Simulation summary

compound; space group; system; experiment; method; remark; mean atomic volume [Å³ per atom]
tetragonal ordered AgIn0.5Ga0.5S2; No. 82; -; -; PBE; -; 23.7
tetragonal ordered InP0.5As0.5; No. 115; 4 GPa; -; PET-OMat-S (machine-learned potential); -; 26.3
rhombohedral In2SSeTe; No. 160; -; -; LDA; -; 24.8
In6AlAs4Sb3; Imm2; -1% biaxial strain in the (001) plane; -; PBE+D3(BJ); -; 30.4
cubic Al3Co; No. 221; -; -; PBE; -; 13.6
tetragonal BiPbSbTe4; No. 119; -; -; GFN1-xTB (tight binding); -; 31.2
rhombohedral SnZnN2; No. 160; -; -; r2SCAN+rVV10; -; 13.5
tetragonal ordered Sn0.6Ge0.4; No. 127; +0.5% axial strain in the [110] direction; -; GFN1-xTB (tight binding); -; 18.5
trigonal Zn2CaP2; No. 164; under biaxial strain of -1.5% in the (11-20) plane; unstrained Zn2CaP2 (P-3m1): volume 19.31 Å³/atom (diffraction); PET-OMAD-S+D3(BJ) (machine-learned potential); -; 17.3
orthorhombic Ta2O5; No. 65; -; Ta2O5 (Pmmm): volume 12.73 Å³/atom (diffraction); SevenNet-l3i5+D3(BJ) (machine-learned potential); -; 14.0
monoclinic Sn2Sr2As3Cl3; No. 8; under biaxial strain of -2.25% in the (100) plane; -; rev-vdW-DF2; -; 27.0
tetragonal ordered SrHf0.5Ti0.5O3; No. 123; 67% unlike-species pairs, P4/mmm ordering; -; PET-OMat-S (machine-learned potential); -; 13.2
tetragonal Ti4O5; No. 87; 6 GPa; -; GFN1-xTB (tight binding); -; 9.6
hexagonal HgAl; No. 187; -; -; PET-MAD-S 1.6 (machine-learned potential); doubtful: it relaxed to a cell whose proportions differ from the given one's by over 8%; 20.1
V2O3; R-3m; -; V2O3 (R-3c): volume 9.86 Å³/atom (diffraction); PBE; -; 18.5
InGeSbTe4; I-4m2; at 4 GPa; -; PBEsol; -; 27.9
chalcopyrite SnZnAs2; -; 6 GPa; SnZnAs2 (I-42d) at ambient pressure: volume 25.04 Å³/atom (diffraction); PBEsol; -; 23.1
rock salt CdS; No. 225; -; CdS (F-43m): volume 24.81 Å³/atom (diffraction); optB88-vdW; -; 20.9
rhombohedral GaAlO3; No. 161; under biaxial strain of +1% in the (11-20) plane; -; PBE+D3; -; 9.4
monoclinic Cu4SiCO6; No. 5; 8 GPa; -; SevenNet-l3i5 (machine-learned potential); -; 12.4
MoGeC2; P3m1; -; -; r2SCAN; -; 12.4
4H-ZnSe; P63mc; +2.4% biaxial strain in the (0001) plane; unstrained ZnSe (F-43m): volume 22.76 Å³/atom (diffraction); Stillinger-Weber (force field); -; 23.4
trigonal Al2GaSb3; No. 156; -; -; PBE; -; 30.2
rhombohedral Sn2CuAuNi4; No. 166; -; -; PBE; -; 14.2
zinc-blende SnC; F-43m; -; -; r2SCAN; -; 16.2
orthorhombic Pb3S2Se; No. 63; -; -; PET-OMAD-S (machine-learned potential); -; 26.6
Heusler AlRu2Nb; -; -; volume 14.43 Å³/atom (diffraction); AM05; -; 14.3
tetragonal VTaS5; No. 107; -; -; PET-MAD-S 1.6 (machine-learned potential); -; 31.6
monoclinic ordered Ge0.375Si0.625; No. 8; -; -; GFN1-xTB (tight binding); -; 22.8
orthorhombic ZrSc2As2S2; No. 47; under biaxial strain of +1.5% in the (010) plane; -; SevenNet-l3i5 (machine-learned potential); -; 22.1
monoclinic ordered W0.75Mo0.25S1.5Te0.5; No. 6; under biaxial strain of +0.75% in the (001) plane; -; PBE+D3(BJ); -; 19.5
trigonal BiCuAuAg; No. 156; -; -; MACE-MPA-0 (machine-learned potential); -; 20.6